Within AK13, Hf4Se5S3 (space group Pm) (Pm order with 33% unlike pairs) is found to have a calculated direct gap E_g,dir of 1.274 eV. Within HSE06, Ga2TeSe (space group Ima2) (+3% biaxial strain in the (001) plane) is found to have a calculated direct gap E_g,dir of 0.682 eV, an elastic strain energy of 7.014 meV/atom and a ⟨σ_∥⟩ (tension positive) of 1.452 GPa. In experiments on GaTe0.5Se0.5 (alloy, monoclinic, C2/m), the band gap is 1.8 eV (nanostructure, photoluminescence). Within HSE06, Hf3Nb3N4O6 (space group Amm2) is found to have a calculated band-gap energy of 0.00 eV. Y3FeMg5 (space group P-62m) was studied in PBEsol (remark: not the ground state), where its density of states within about 0.2 eV of the Fermi energy equals 1.222 states/eV per atom, its electron spin polarization in an energy window around E_F equals -18.73 %, its maximum local spin moment equals 2.187 μB, its MCA energy (positive for easy-axis anisotropy) equals 0.051 meV/atom, its MCA energy density (+ easy axis, − easy plane) equals 0.342 MJ/m³ and its orbital part of the moment on the most strongly magnetic element equals 0.139 μB. Within PET-MAD-S 1.6 (machine-learned potential), CsTaBr6 (space group R-3) is found to have a second-order elastic constant C11 of 18.96 GPa, a second-order elastic constant C12 of 8.89 GPa, a second-order elastic constant C13 of 3.79 GPa, a second-order elastic constant C33 of 19.05 GPa and a second-order elastic constant C44 of 1.01 GPa. Mo2Al3 (space group I4/mmm) (+1.2% biaxial strain in the (001) plane) was studied in r²SCAN, where its cell length a equals 3.367 Å, its lattice parameter c equals 13.66 Å, its ρ_calc equals 5.853 g cm⁻³, its mean nearest-neighbour distance equals 2.613 Å, its shortest Al–neighbor distance in the first coordination shell equals 2.679 Å and its distance from aluminum to the furthest atom in its first coordination sphere equals 2.894 Å. Hf3Rh2PdAl3 (space group P-62m) was studied in mBEEF (remark: doubtful: it includes the strain energy of another functional's geometry), where its formation energy equals -0.95 eV/atom. Mg2SnS2Te (space group P3m1) was studied in r²SCAN, where its cell length a equals 3.962 Å, its lattice parameter c equals 10.03 Å, its ρ_calc equals 4.374 g cm⁻³ and its mean nearest-neighbour distance equals 2.736 Å. Mg4La4CdHg3In4 (space group P-43m) (on the lattice of Mg4La4Zn3CdIn4) was studied in r²SCAN, where its K_0 equals 65 GPa. Within r2SCAN+D3(BJ), C8H10 (space group Pbca) (remark: doubtful: two programs disagree under rVV10) is found to have a V/N of 9.1 Å3/atom. As measured, it has a volume of 9.77 Å³/atom (150 K, diffraction). Within BEEF-vdW, Zr6Co4Si3Ge3 (space group Amm2) (remark: doubtful: it includes the strain energy of another functional's geometry) is found to have a formation energy of -0.76 eV/atom. Within HSE06+D3(BJ), AgC2N3 (space group Cmcm) is found to have a calculated band-gap energy of 3.98 eV. VTi2Si3C6 (space group P3m1) (-2% uniaxial strain along [11-20]) was studied in r²SCAN, where its spectral reflectance at 589 nm equals 35.92 %, its real part of the complex refractive index at 589 nm equals 3.799, its absorption index k at 589 nm equals 0.826, its real part of the complex refractive index at 193 nm equals 1.853 and its absorption index k at 193 nm equals 1.738. Within r²SCAN, Rb2NiPbO4 (space group P2/m) is found to have a Rb-site bond length averaged over the 6 nearest neighbours of 2.817 Å. Bi2Sb2STe5 (space group R3m) (+2% uniaxial strain along [11-20]) was studied in rev-vdW-DF2, where its V/N equals 32.3 Å3/atom. Within PET-MAD-S 1.6 (machine-learned potential), TiRh4Zn2Ge (space group P4/mmm) (+1% biaxial strain in the (001) plane) is found to have an elastic strain energy of 1.950 meV/atom and a ⟨σ_∥⟩ (tension positive) of 2.326 GPa. Within r2SCAN+rVV10, Ta11NbCr4 (space group Pm-3m) (+2% uniaxial strain along [111]) is found to have a density of states within about 0.4 eV of the Fermi energy of 1.189 states/eV per atom. GeS2 (space group P2_1/c) was studied in GW (G0W0@r2SCAN), where its calculated direct gap E_g,dir equals 3.999 eV. Cr2Pd3Pt5 (space group Pm) (spins ferromagnetic) was studied in LDA, where its magnetic moment equals 0.40 μB per atom. Ti4AuAl3 (space group P4/mmm) was studied in PBEsol, where its lowest zone-center optical phonon frequency (negative if imaginary) equals 75.06 cm⁻¹. Au4Ga3P3 (space group P3m1) was studied in AM05, where its density of states within about 0.2 eV of the Fermi energy equals 0.359 states/eV per atom. Within mBEEF, TaCo (space group Pm-3m) (remark: not the ground state) is found to have a V/N of 14.1 Å3/atom. Within rVV10, Hf2Nb3N4 (space group P-3m1) (on the lattice of Hf2Zr3N4) is found to have a density of states within about 0.2 eV of the Fermi energy of 0.374 states/eV per atom. LiCdI3 (space group C2/m) was studied in ωB97X, where its calculated direct gap E_g,dir equals 7.993 eV. Within GFN1-xTB (tight binding), PtNb2S6 (space group C2/m) (+2.4% biaxial strain in the (001) plane) is found to have a density of states within about 0.2 eV of the Fermi energy of 0.238 states/eV per atom. Within HSE06, Si2CN4 (space group Aea2) (-0.5% uniaxial strain along [010]) is found to have an electron effective mass of 0.94 m₀. Within HSEsol, SrCF (space group C2/m) (-4.5% biaxial strain in the (001) plane) is found to have a calculated band-gap energy of 5.08 eV. Rb3SbF6 (space group R3) (+1% biaxial strain in the (0001) plane) was studied in HSE06, where its cell length a equals 6.936 Å, its lattice parameter c equals 15.61 Å, its ρ_calc equals 3.771 g cm⁻³, its mean nearest-neighbour distance equals 2.356 Å, its shortest F–neighbor distance in the first coordination shell equals 2.056 Å and its distance from fluorine to the furthest atom in its first coordination sphere equals 2.328 Å. CdHgZn2Te4 (space group Cm) (-1% biaxial strain in the (001) plane) was studied in r²SCAN, where its cell length a equals 14.79 Å, its b lattice parameter equals 4.432 Å, its lattice parameter c equals 7.813 Å, its ρ_calc equals 6.272 g cm⁻³, its mean nearest-neighbour distance equals 2.688 Å and its shortest Cd–neighbor distance in the first coordination shell equals 2.789 Å. FeIr8 (space group I4/mmm) was studied in PBEsol+SOC, where its density of states within about 0.2 eV of the Fermi energy equals 0.976 states/eV per atom, its maximum local spin moment equals 2.245 μB and its magnitude of the largest atomic orbital magnetic moment equals 0.098 μB. Ta2W4C3N3 (space group P3m1) was studied in PET-OMat-S (machine-learned potential), where its K_0 equals 348 GPa. Within rMS-RPBEl, PbSi7C2 (space group Imm2) is found to have a V/N of 15.9 Å3/atom.